DFT results

At the LDA level, ordered In0.25Ga0.75P in R3m shows a cell volume per atom of 21.0 A^3/atom.
According to PET-MAD-S 1.6 (machine-learned potential), pyrite-type SnO2 in Pa-3 has a cell volume per atom of 11.0 A^3/atom. As measured, SnO2 (P42/mnm) has a volume of 11.91 Å³/atom (diffraction).
At the vdW-DF3-opt1 level, gold(III) bromide in P-1 (pressurized to 1.5 GPa) shows a cell volume per atom of 27.2 A^3/atom. When AuBr3 (P21/c) at ambient pressure is measured, the volume is 30.66 Å³/atom (diffraction).
According to LDA, mercury selenide in P3221 has a cell volume per atom of 24.1 A^3/atom. Experiment gives HgSe (F-43m) a volume of 27.98 Å³/atom (diffraction).